Within MN15, orthorhombic ZnBiBr [Cmcm, no. 63] is found to have a theoretical Eg^dir of 1.408 eV.

CdTiWO6 [P312] was studied in GW (G₀W₀@r²SCAN), where its theoretical Eg^dir equals 4.348 eV.

Within GW (G₀W₀@HSE06), rhombohedral Cs2SnHgBr6 [R-3, no. 148] is found to have a theoretical Eg^dir of 2.303 eV.

Within WC, BaCa2PSb [P4mm] is found to have a theoretical Eg^dir of 1.679 eV.

Experimentally, unstrained CaMoO4 (I41/a) has a band gap of 4.76 eV (single crystal, optical absorption edge). scheelite-type calcium molybdate (+3% [110] uniaxial strain) was studied in DFT (PBEsol), where its theoretical Eg^dir equals 3.317 eV.

Within DFT (PBEsol), In2GaN3 [P-3m1] (at 20 GPa) is found to have a theoretical Eg^dir of 1.365 eV.

monoclinic TlSbF4 [C2, no. 5] (biaxially strained by +2% in the (001) plane) was studied in WC, where its theoretical Eg^dir equals 4.245 eV.

Measurements on unstrained ZnV2O6 (C2/m) find a smallest direct gap of 2.6 eV (powder, diffuse reflectance). Within B3LYP, monoclinic zinc metavanadate [C2, no. 5] ((100) biaxial strain, ε∥ = +1.5%, ε⊥ = 0) is found to have a theoretical Eg^dir of 4.439 eV.

Within HSEsol, HfPtSe3Te [P3m1] (+1.5% biaxial strain in the (0001) plane, other dimensions held) is found to have a theoretical Eg^dir of 1.162 eV.

Within HSE12s, AlBAs2 [P-4m2] (-3% biaxial strain in the (100) plane) is found to have a theoretical Eg^dir of 0.679 eV.

In experiments on Ca4Bi6O13 (Amm2) at ambient pressure, the band gap is 2.82 eV (powder, diffuse reflectance). Within DFT (PBEsol), orthorhombic Ca4Bi6O13 [Amm2, no. 38] (at a pressure of 20 GPa) is found to have a theoretical Eg^dir of 1.666 eV.

Within GW (G₀W₀@HSE06), tetragonal CuAlSnTe4 [I-4, no. 82] is found to have a theoretical Eg^dir of 1.497 eV.

Within HSE06 hybrid DFT, cubic Na3AgCl3Br [Pm-3m, no. 221] is found to have a theoretical Eg^dir of 4.734 eV.

Within HSE06 hybrid DFT, zinc-blende SiGe [F-43m] (+4.5% shear strain between [001] and [110]) is found to have a theoretical Eg^dir of 2.141 eV.

Within r2SCAN meta-GGA, monoclinic RbNaZnS2 [C2/c, no. 15] is found to have a theoretical Eg^dir of 2.936 eV.

orthorhombic Hg2Mg2S3Se [Pmm2, no. 25] (using the Cd2Mg2S3Se cell parameters) was studied in DFT (PBEsol), where its theoretical Eg^dir equals 0.836 eV.

triclinic BeAl2Te3Se [P1, no. 1] (+3% [100] uniaxial strain, lateral dimensions fixed) was studied in DFT-LDA, where its theoretical Eg^dir equals 1.512 eV.

Na2PdClBr3 [Amm2] was studied in M06, where its theoretical Eg^dir equals 2.892 eV.

Experiment gives MoTe2 (P63/mmc) a smallest direct gap of 1.06 eV (roughly, as the A exciton's energy, at an unstated temperature, by spectroscopic ellipsometry, on exfoliated multilayer flakes). 2H-molybdenum ditelluride [P63/mmc, no. 194] (-1% [0001] uniaxial strain) was studied in HSE06 hybrid DFT, where its theoretical Eg^dir equals 1.397 eV.

Experiment gives InS (orthorhombic, Pnnm) a smallest direct gap of 2.58 eV (single crystal, 10 K, optical absorption). InS [R-3m] was studied in HSE06+D3, where its theoretical Eg^dir equals 1.757 eV.

reidite (zirconium silicate) [I41/a, no. 88] (at a pressure of 5 GPa) was studied in SCAN+rVV10, where its theoretical Eg^dir equals 4.897 eV.

Within evGW0@r²SCAN, Ge3Si [R3m] is found to have a theoretical Eg^dir of 1.250 eV.

Within HSE06 hybrid DFT, BaSnF6 [Fm-3m] (+1.6% biaxial strain in the (001) plane) is found to have a theoretical Eg^dir of 8.015 eV, a strain energy of 3.950 meV atom⁻¹ and an avg. in-plane stress (+ = tension) of 1.573 GPa.

trigonal CaMg2Sb2 [P-3m1, no. 164] (+0.5% [11-20] uniaxial strain) was studied in HSE06 hybrid DFT, where its theoretical Eg^dir equals 2.014 eV.

In the lab, YN (Fm-3m) shows a smallest direct gap of 1.45 eV (powder, optical absorption edge). Within GW (G₀W₀@HSE06), rock-salt YN [Fm-3m] is found to have a theoretical Eg^dir of 1.629 eV.

Within rSCAN, rhombohedral ScInN2 [R-3m, no. 166] (biaxially strained by +0.8% in the (0001) plane) is found to have a theoretical Eg^dir of 2.837 eV.

Measurements on unstrained GeS (Pnma) find a smallest direct gap of 1.7 eV (single crystal, 20 K, photoreflectance). trigonal germanium monosulfide [P3m1, no. 156] (biaxially strained by +2% in the (0001) plane) was studied in HSE06 hybrid DFT, where its theoretical Eg^dir equals 2.022 eV.

Within HSE06 hybrid DFT, monoclinic BaCaPtO3 [C2/m, no. 12] (using the BaSrPtO3 cell parameters) is found to have a theoretical Eg^dir of 2.267 eV.

Within TPSSh, tetragonal Au2CdSiTe4 [I-4, no. 82] is found to have a theoretical Eg^dir of 0.416 eV.

Within r²SCANh, ZnSnS3 [R-3] is found to have a theoretical Eg^dir of 2.407 eV.

CaCN2 [R-3m] was studied in PBE0@PBE, where its theoretical Eg^dir equals 6.372 eV.

Within r2SCAN meta-GGA, tetragonal aluminum niobate [I41md, no. 109] (using the GaNbO4 cell parameters) is found to have a theoretical Eg^dir of 2.530 eV.